crystal, space group, theory, shear modulus [GPa], Young's modulus [GPa], Poisson ratio, density [g/cm³], hydrostatic bulk modulus [GPa], universal anisotropy index, measured
orthorhombic Ca4Au3Zn, "Pmm2, orthorhombic", r2SCAN, 19.9, 52.3, 0.32, 6.67, 46.8, 0.45, -
cubic SrRuO3, -, r2SCAN, 95.3, 244, 0.28, 6.43, 184, 0.37, "SrRuO3 (Pnma): shear modulus 60.1 GPa (sound velocities), Young's modulus 161 GPa (sound velocities), Poisson's ratio 0.343 (polycrystal, 97% dense, ultrasonic pulse-echo), bulk modulus 171.7 GPa (polycrystal, 97% dense, ultrasonic pulse-echo); SrRuO3 (orthorhombic, Pnma): density 6.484 g/cm³"
rhombohedral TiSb3S8, "R-3m, rhombohedral", r2SCAN+rVV10, 22.6, 56.2, 0.24, 4.05, 27.8, 4.4, -
vacancy-ordered double perovskite Rb2PdBr6, Fm-3m, r2SCAN+rVV10, 9.6, 24.6, 0.28, 4.59, 18.8, 0.53, -
Ta3Mo7, C2/m, r2SCAN, 109, 285, 0.31, 12.4, 254, 0.34, -
cubic ScMgAgAu, "F-43m, cubic", r2SCAN, 36.6, 97.2, 0.33, 8.38, 94.3, 1.1, -
monoclinic ordered Ta2.5Nb2.5Si3, "Cm, monoclinic", r2SCAN, 118, 298, 0.27, 10, 211, 0.17, -
rhombohedral ordered Hf0.75Ti0.25Se2, "R-3m, rhombohedral", r2SCAN+rVV10, 18.4, 46.8, 0.27, 6.69, 27.6, 9.7, -
monoclinic La4Pt2In5, "P2/m, monoclinic", r2SCAN, 24.6, 64.8, 0.32, 8.30, 58.4, 0.84, -
tetragonal Sc2Ir5InB2, "P4/mbm, tetragonal", r2SCAN, 106, 276, 0.30, 14, 233, 0.12, -
V5Zn2, I4/mmm, r2SCAN, 59.4, 155, 0.30, 6.55, 130, 0.20, -
rhombohedral Th3PN3, "R-3, rhombohedral", r2SCAN, 51.7, 134, 0.29, 8.62, 106, 0.27, -
tetragonal Zr4ZnGa, "I422, tetragonal", r2SCAN, 50.0, 130, 0.30, 6.87, 107, 0.54, -
MnMoSe4, P-6m2, r2SCAN+rVV10, 25.9, 64.4, 0.24, 6.24, 34.2, 3.7, -
cubic Pd3Se4, "Fd-3m, cubic", r2SCAN, 16.2, 46.0, 0.42, 7.19, 96.1, 0.14, -
triclinic Rb2NaNbS4, "P-1, triclinic", r2SCAN+rVV10, 10.6, 27.2, 0.28, 2.93, 20.3, 0.76, -